Task: estimate the PBEsol result for ScCo₆Ge₄Si₂ [P6/mmm].
Answer: mean atomic volume 12.3 Å³ per atom

Task: estimate the r²SCAN+D3(BJ) result for 4H-AgI [P63mc].
Answer: mean atomic volume 32.0 Å³ per atom
As measured, AgI (P6mm) has a volume of 34.45 Å³/atom (diffraction).

Q: What does PBEsol give for cadmium pyroniobate [C2/m]?
A: The mean atomic volume is 15.3 Å³ per atom.
Experiment gives Cd2Nb2O7 (Fd-3m) a volume of 12.67 Å³/atom (diffraction).

Q: What does MACE-MPA-0 (machine-learned potential) give for La₂PtGa [P2₁/m]?
A: The mean atomic volume is 26.6 Å³ per atom.

Q: What does PBEsol give for CaTi₂Ga₄ [I4/mmm]?
A: The mean atomic volume is 17.3 Å³ per atom.

Q: What does r²SCAN+D3(BJ) give for Ni₅AsTe₂ [I4/mmm]?
A: The mean atomic volume is 15.9 Å³ per atom.

Task: estimate the PBEsol result for RbKLu₂P₂O [I4mm].
Answer: mean atomic volume 24.1 Å³ per atom

Task: estimate the PET-OMat-S (machine-learned potential) result for TiTaNi₂Si₂ [Amm2].
Answer: mean atomic volume 13.7 Å³ per atom

Task: estimate the PBEsol result for Mg₇Pd₂Ag [P3m1].
Answer: mean atomic volume 20.0 Å³ per atom

Q: What does r2SCAN give for LaY₃Au₄Ge₄ [C2/m]?
A: The mean atomic volume is 22.0 Å³ per atom.

Q: What does r2SCAN give for V₃Zn₃Al [P6₃/m]?
A: The mean atomic volume is 13.7 Å³ per atom.

Task: estimate the PBEsol result for TiAu₂ [P4/nmm].
Answer: mean atomic volume 16.6 Å³ per atom
Measurements on TiAu2 (I4/mmm) find a volume of 16.74 Å³/atom (diffraction).

Q: What does r2SCAN give for CdSiAsP [I2₁2₁2₁]?
A: The mean atomic volume is 22.5 Å³ per atom.

Q: What does PBEsol give for Ca₂GeS₄ [Fddd]?
A: The mean atomic volume is 24.4 Å³ per atom.

Task: estimate the PBEsol result for CaSn2Bi2 [P21/m].
Answer: mean atomic volume 28.5 Å³ per atom

Task: estimate the vdW-DF2 result for LaPd₄AlIn [I4̄m2].
Answer: mean atomic volume 20.5 Å³ per atom

Q: What does r2SCAN give for La2SnSe5 [Pbam]?
A: The mean atomic volume is 25.9 Å³ per atom.

Q: What does MACE-MPA-0 (machine-learned potential) give for IrPt3Sb8 [R-3]?
A: The mean atomic volume is 23.2 Å³ per atom.

Task: estimate the MS-B86bl result for rock-salt YN [Fm-3m].
Answer: mean atomic volume 14.8 Å³ per atom
When it is measured, the volume is 14.65 Å³/atom (diffraction).

Task: estimate the PBEsol result for Na₅AuBr₃Cl [Cm].
Answer: mean atomic volume 25.2 Å³ per atom

Task: estimate the PBEsol result for OsRu₂Pd₄ [C2/m].
Answer: mean atomic volume 14.1 Å³ per atom

Q: What does r2SCAN give for MoCoNi₂ [I4/mmm]?
A: The mean atomic volume is 11.4 Å³ per atom.

Q: What does PBEsol give for Ba₂Hf₃O₈ [C2/m]?
A: The mean atomic volume is 16.0 Å³ per atom.

Q: What does PBEsol give for MoNi₂ [P6/mmm]?
A: The mean atomic volume is 11.9 Å³ per atom.